Calculated properties

According to DFT (r2SCAN), a neutral S-on-Pd antisite (site 1 of 2) in SrPd2S4 (space group P21/m) (28-atom cell) has a calculated largest energy gap near the Fermi level of 0.817 eV and a calculated HOMO-LUMO gap of 0.817 eV.
According to evGW0@r²SCAN, tetragonal TlCdF$_2$Cl (space group P4mm) has a calculated largest energy gap near the Fermi level of 5.117 eV and a calculated HOMO-LUMO gap of 5.117 eV.
At the r²SCANh level, substitutional Zn on the Ag site (Zn$_\text{Ag}$) in monoclinic SrAgVO$_4$ (space group P2$_1$/m) (1 in every 4 substituted) (remark: doubtful: the moment doesn't fit the electron count, so bands are partly filled on this k-mesh) shows a calculated largest energy gap near the Fermi level of 3.029 eV, a calculated HOMO-LUMO gap of 0.000 eV, a M$_{tot}$ per cell of 0.750 Bohr magnetons and a largest local spin magnetic moment μ$_{spin}$ of 0.318 Bohr magnetons.
At the DFT (r2SCAN) level, substitutional Si on the B site (Si$_\text{B}$) in triclinic Ga$_5$BAs$_6$ (space group P1) (1 in every 4 substituted) shows a calculated largest energy gap near the Fermi level of 0.384 eV and a calculated HOMO-LUMO gap of 0.000 eV.
At the HISS level, Fe substituting for Cu (site 2 of 2) in Cu3PSe4 (space group Pmn21) (1 in 12) shows a calculated largest energy gap near the Fermi level of 1.566 eV, a calculated HOMO-LUMO gap of 1.566 eV, a M$_{tot}$ per cell of 3 Bohr magnetons and a largest local spin magnetic moment μ$_{spin}$ of 2.851 Bohr magnetons. Experiment gives Cu3PSe4 (Pmn21) an optical gap of 1.4 eV (at room temperature, by diffuse reflectance, on a powder).
At the sX-LDA level, trigonal SrVZnF$_6$ (space group P312) shows a calculated largest energy gap near the Fermi level of 3.376 eV, a calculated HOMO-LUMO gap of 3.376 eV and a largest local spin magnetic moment μ$_{spin}$ of 2.769 Bohr magnetons.
At the DFT (PBEsol) level, Sb substituting for Si in Ba3SiO5 (space group P-43m) (1 in 4) shows a calculated largest energy gap near the Fermi level of 1.500 eV and a calculated HOMO-LUMO gap of 0.255 eV.
At the rMS-RPBEl level, substitutional Te on the I site (Te$_\text{I}$) (next to 1 Bi, 4 I, 4 O and 4 Y) in a sheet of YBiO$_2$I$_2$ (1 in every 8 substituted) (remark: doubtful) shows a calculated largest energy gap near the Fermi level of 1.715 eV.
According to DD-r²SCANH, orthorhombic LiTiNO (space group Pmmn) has a calculated largest energy gap near the Fermi level of 2.313 eV and a calculated HOMO-LUMO gap of 2.313 eV.
At the hybrid DFT (HSE06) level, a neutral O monovacancy (V$_\text{O}$) (site 3 of 8) in triclinic SrUSe$_2$O$_8$ (space group P$\bar{1}$) (simulation box of 24 atoms) (remark: doubtful) shows a calculated largest energy gap near the Fermi level of 2.211 eV.
According to hybrid DFT (HSE06), tetragonal MgCdHg$_2$Se$_4$ (space group I$\bar{4}$2m) has a calculated largest energy gap near the Fermi level of 1.141 eV and a calculated HOMO-LUMO gap of 1.141 eV.
According to DFT (LDA), monoclinic BaSrGeO$_4$ (space group P2$_1$/m) has a calculated largest energy gap near the Fermi level of 3.656 eV and a calculated HOMO-LUMO gap of 3.656 eV.
At the hybrid DFT (HSE06) level, substitutional La on the Ba site (La$_\text{Ba}$) in rhombohedral barium hafnium sulfide (BaHfS$_3$) (space group R$\bar{3}$c) (1 in every 6 substituted) shows a calculated largest energy gap near the Fermi level of 1.980 eV and a calculated HOMO-LUMO gap of 0.000 eV.
According to WC, substitutional I on the Se site (I$_\text{Se}$) (next to 4 Cd) in trigonal Mg$_2$Cd$_4$S$_3$Se$_3$ (space group P3m1) (1 in every 12 substituted) has a calculated largest energy gap near the Fermi level of 0.757 eV and a calculated HOMO-LUMO gap of 0.000 eV.
According to DFT (r2SCAN), substitutional Ir on the Nb site (Ir$_\text{Nb}$) in monoclinic wolframite scandium niobate (1 in every 4 substituted) has a calculated largest energy gap near the Fermi level of 1.677 eV and a calculated HOMO-LUMO gap of 0.197 eV. In the lab, undoped ScNbO4 (monoclinic wolframite-type, P2/c) shows a band gap of 4.8 eV (powder, UV-vis diffuse reflectance).
At the hybrid DFT (HSE06) level, substitutional Co on the Si site (Co$_\text{Si}$) (site 3 of 3) in HP2-silicon disulfide (1 in every 12 substituted) shows a calculated largest energy gap near the Fermi level of 1.491 eV, a calculated HOMO-LUMO gap of 1.491 eV, a M$_{tot}$ per cell of 3 Bohr magnetons and a largest local spin magnetic moment μ$_{spin}$ of 2.565 Bohr magnetons.
According to DFT (PBEsol), Cu substituting for Zn in AgZn2InTe4 (space group I-42m) (1 in 8) has a calculated largest energy gap near the Fermi level of 0.523 eV and a calculated HOMO-LUMO gap of 0.000 eV.
According to hybrid DFT (HSE06), a neutral Hg antisite on the Se site (Hg$_\text{Se}$) (site 3 of 4) in rhombohedral HgZn$_5$Se$_6$ (space group R3) (simulation box of 24 atoms) (remark: doubtful: the moment doesn't fit the electron count, so bands are partly filled on this k-mesh) has a calculated largest energy gap near the Fermi level of 1.407 eV, a calculated HOMO-LUMO gap of 0.000 eV, a M$_{tot}$ per cell of 1.75 Bohr magnetons and a largest local spin magnetic moment μ$_{spin}$ of 0.210 Bohr magnetons.
According to DD-PBE0, Sb substituting for S (site 1 of 2) in SrCa5S6 (space group C2/m) (1 in 18) has a calculated largest energy gap near the Fermi level of 1.282 eV, a calculated HOMO-LUMO gap of 1.275 eV, a M$_{tot}$ per cell of 1 Bohr magnetons and a largest local spin magnetic moment μ$_{spin}$ of 0.476 Bohr magnetons.
According to HLE16, substitutional Ca on the Sn site (Ca$_\text{Sn}$) in tetragonal Sn$_2$TiO$_4$ (space group P4$_2$/mbc) (1 in every 8 substituted) has a calculated largest energy gap near the Fermi level of 0.840 eV and a calculated HOMO-LUMO gap of 0.840 eV. As measured, undoped Sn2TiO4 (P42/mbc) has a band gap of 1.5 eV (powder, surface photovoltage spectroscopy).
At the hybrid DFT (HSE06) level, substitutional Pb on the vanadium site (Pb$_\text{V}$) in monoclinic CaV$_2$O$_5$ (space group P2$_1$/m) (1 in every 8 substituted) shows a calculated largest energy gap near the Fermi level of 1.469 eV, a calculated HOMO-LUMO gap of 1.469 eV, a M$_{tot}$ per cell of 3 Bohr magnetons and a largest local spin magnetic moment μ$_{spin}$ of 0.778 Bohr magnetons.
At the DFT (r2SCAN) level, a neutral Cl vacancy in K2PdF3Cl (space group Amm2) (28-atom cell) shows a calculated largest energy gap near the Fermi level of 1.524 eV and a calculated HOMO-LUMO gap of 1.046 eV.
According to HSE06+D3(BJ), rhombohedral InGaSSe (space group R3m) has a calculated largest energy gap near the Fermi level of 1.462 eV and a calculated HOMO-LUMO gap of 1.462 eV.
At the r²SCAN+D3(BJ) level, a neutral Au monovacancy (V$_\text{Au}$) (next to 1 F) in orthorhombic Au$_4$FBr$_3$ (space group Cmm2) (simulation box of 32 atoms) shows a calculated largest energy gap near the Fermi level of 1.645 eV and a calculated HOMO-LUMO gap of 0.000 eV.